formula & space group & system & method & remark & average volume per atom [Å3/atom] & observed \\
\hline
beta-GaS & P6_3/mmc & - & vdW-DF-C09 & - & 21.5 & volume 21.57 Å³/atom (diffraction) \\
GaAl2Sb3 & P3m1 & P = 6 GPa & SCAN+rVV10 & - & 26.6 & - \\
NaN3 & I4/mcm & - & vdW-DF-cx & - & 12.8 & - \\
Ni2In3 & P-3m1 & - & DFT-PBEsol & - & 17.3 & volume 17.65 Å³/atom (diffraction) \\
PtAg3 & C2/m & - & EAM (force field) & - & 15.9 & - \\
MoSTe & F-43m & - & DFT-HSE06 & - & 22.3 & - \\
Mg4CdZnO6 & C2/m & - & r²SCAN+D3(BJ)-ATM & - & 9.9 & - \\
Ta3Nb2W & Cmmm & - & r²SCAN-L & - & 17.8 & - \\
Ba3SrTa2O9 & P-3m1 & - & BEEF-vdW & - & 16.2 & Ba3SrTa2O9 (P63/mmc): volume 16.34 Å³/atom (diffraction) \\
TiMo2Sb & P4_2/mmc & - & DFT-PBEsol & - & 16.2 & - \\
CsCl-type LaZn & Pm-3m & - & mBEEF & - & 26.2 & volume 26.37 Å³/atom (diffraction) \\
In4AlP4Sb & Imm2 & +1.5% uniaxial strain parallel to [010] & DFT (LDA) & - & 25.5 & - \\
Na3Sr3AsSb2 & P-62m & - & PET-OMat-S (machine-learned potential) & - & 31.0 & - \\
AlN & F-43m & -3% uniaxial strain parallel to [110] & TM & - & 10.2 & unstrained AlN (P63mc): volume 10.43 Å³/atom (diffraction) \\
wurtzite BP & P63mc & +1.6% uniaxial strain along [11-20] & PET-OMat-S (machine-learned potential) & - & 11.9 & unstrained BP (F-43m): volume 11.77 Å³/atom (diffraction) \\
Mn2InP2 & Cmmm & - & DFT-PBEsol & not the ground state & 16.4 & - \\
SrAl2 & Imma & - & r²SCAN+D3(BJ) & - & 24.6 & - \\
KYRuH6 & F-43m & - & N12 & - & 10.3 & - \\
Sc2S3 & R-3c & (11-20) plane strained biaxially by +0.8% & DFT-r2SCAN & - & 21.4 & - \\
Ga3N2As & I-4m2 & - & DFT-HSE06 & - & 14.6 & - \\
CsBeAs & C2/m & - & DFT-PBEsol & - & 27.9 & - \\
Pt3Cu5 & R-3m & - & DFT-PBEsol & - & 13.0 & - \\
Ba2SrAl2As4 & C2/m & - & DFT (LDA) & - & 26.5 & - \\
HfAlC2 & P4/mmm & - & r²SCAN+rVV10 & - & 11.3 & - \\